Computed values

formula, symmetry, case, method, result, observed
Sr3Bi2O4Te2, "R-3m, rhombohedral", -, HSE06+D3(BJ), theoretical minimum direct energy gap 2.128 eV; direction-averaged hole mass m_h (harmonic mean) 0.246 m_e; modulus of rigidity (Hill average) 30.46 GPa; VRH Young's modulus 78.87 GPa; C11 120.3 GPa; C12 61.70 GPa, -
GaBP2, "P-4m2, tetragonal", constrained to the GaBAs2 lattice, M05-2X, theoretical minimum direct energy gap 3.829 eV, -
Pb4Cd4S7Se, "P3m1, trigonal", -, DFT-HSE06, theoretical minimum direct energy gap 1.732 eV, -
Cu2Ga2S3Te, "C2, monoclinic", -, DFT (LDA), theoretical minimum direct energy gap 0.505 eV, -
PbSn2Mg2Te5, "I4mm, tetragonal", uniaxial [110] strain of +2%, DFT-HSE06, theoretical minimum direct energy gap 0.906 eV; total energy per atom referenced to zero strain 3.737 meV/atom; uniaxial normal stress (compression negative) 1.897 GPa, -
β-TeO2, "Pbca, orthorhombic", uniaxial [001] strain of +1.6%, HSE06+D3, theoretical minimum direct energy gap 3.470 eV, unstrained TeO2 (Pbca): optical gap = 3.7 eV (optical absorption)
LiSeAsS, "Cm, monoclinic", -0.5% biaxial strain parallel to (100), DFT-HSE06, theoretical minimum direct energy gap 0.914 eV; median of the energy distribution of optical transitions 1.651 eV, -
Cl, "Cmce, orthorhombic", -, QSGW, theoretical minimum direct energy gap 6.477 eV, -